Within vdW-DF-C09, ZrPdS$_{4}$ (space group P2/m, #10) is found to have an average volume per atom of 19.1 A^3/atom.
Within r²SCAN, TaTi2N3 (space group P-6m2) (remark: doubtful) is found to have an average volume per atom of 10.2 A^3/atom.
Mo$_{6}$SbS$_{8}$ (space group R$\bar{3}$, #148) was studied in GFN1-xTB (tight binding), where its average volume per atom equals 18.5 A^3/atom.
Within GGA-PBEsol, GeSi$_{2}$N$_{4}$ (space group P2$_{1}$/m, #11) (-0.8% uniaxial strain parallel to [010]) is found to have an average volume per atom of 11.0 A^3/atom.
Within GGA-PBE, BaSrHfPbO$_{6}$ (space group Pmm2, #25) is found to have an average volume per atom of 15.3 A^3/atom.
Within revPBE+D3(BJ), ordered Cd$_{0.25}$Zn$_{0.75}$F$_{2}$ (space group C2/m, #12) is found to have an average volume per atom of 13.0 A^3/atom.
SiP2O7 (space group P63/m) (started as P63) was studied in PBE+D3(BJ), where its average volume per atom equals 11.6 A^3/atom. Measurements on SiP2O7 (P21/c) find a volume of 10.88 Å³/atom (diffraction).
WTiO$_{4}$ (space group I$\bar{4}$m2, #119) (+2% (001) biaxial strain) was studied in GGA-PBE, where its average volume per atom equals 11.6 A^3/atom.
ordered Ga$_{0.5}$Al$_{1.5}$O$_{3}$ (space group R$\bar{3}$, #148) was studied in DFT-LDA, where its average volume per atom equals 9.1 A^3/atom.
Within MACE-MPA-0 (machine-learned potential), Hf$_{2}$ZrGeO$_{8}$ (space group Cmmm, #65) is found to have an average volume per atom of 12.1 A^3/atom.
CuLi$_{2}$F$_{3}$ (space group I4/mmm, #139) was studied in PET-MAD-S 1.6 (machine-learned potential) (remark: doubtful: it relaxed to a cell whose proportions differ from the given one's by over 8%), where its average volume per atom equals 9.6 A^3/atom.
Pb$_{2}$RuNbO$_{6}$ (space group I4/m, #87) was studied in MACE-MPA-0 (machine-learned potential), where its average volume per atom equals 13.3 A^3/atom.
Within vdW-DF-cx, Rb$_{2}$Ni$_{3}$S$_{4}$ (space group Fmmm, #69) is found to have an average volume per atom of 21.0 A^3/atom.
Within r²SCAN, PbCaSn2O6 (space group P4/mmm) (at 8 GPa) is found to have an average volume per atom of 12.7 A^3/atom.
Within rev-vdW-DF2, GaAlB2P4 (space group Imm2) is found to have an average volume per atom of 20.1 A^3/atom.
Within CHGNet 0.3.0 (machine-learned potential), Ta$_{4}$AlC$_{3}$ (space group P6$_{3}$/mmc, #194) is found to have an average volume per atom of 12.8 A^3/atom. Experiment gives it a volume of 12.64 Å³/atom (293 K, diffraction).